According to HSE06, SiPN3 (Cc) has a calculated Eg of 5.84 eV.

At the r²SCAN level, AlPt6La2 (R-3m) shows a calculated Eg of 0.00 eV.

At the r²SCAN level, VAgTeO6 (P-31c) shows a calculated Eg of 0.16 eV.

According to HSE06, TiGe4O10 (P-1) has a calculated Eg of 3.78 eV.

At the HSE06 level, Sc2PbO2 (I4/mmm) shows a calculated Eg of 0.00 eV.

According to r²SCAN+U, NpNa4O5 (I4/m) has a calculated Eg of 2.94 eV.

According to HSE06, Sr3GeN3 (R-3) has a calculated Eg of 0.79 eV.

At the r²SCAN+rVV10 level, SnMgAg2Te4 (I-4) shows a calculated Eg of 0.65 eV.

At the r²SCANh level, Ca3GeN (Pm-3m) shows a calculated Eg of 0.00 eV.

According to HSE06, barium plumbate (Pnma) has a calculated Eg of 2.70 eV.

At the HSE06 level, SnSc2O5 (C2/c) shows a calculated Eg of 5.12 eV.

At the DD-RSH-CAM with spin-orbit coupling level, ScRbHBP2O9 (P-1) shows a calculated Eg of 10.18 eV.

At the HSE06 level, TiGeO4 (F-43m) shows a calculated Eg of 6.18 eV.

At the HSE06 level, Ge3AsP2 (C2/m) shows a calculated Eg of 0.93 eV.

In experiments on Ta4CaO11 (P6322), the band gap is 4.4 eV (powder). According to GW (G₀W₀@r²SCAN), Ta4CaO11 (P6_322) (start: r²SCAN) has a calculated Eg of 5.47 eV.

At the HSE06 level, Mo2GaLiO8 (P-1) shows a calculated Eg of 5.03 eV.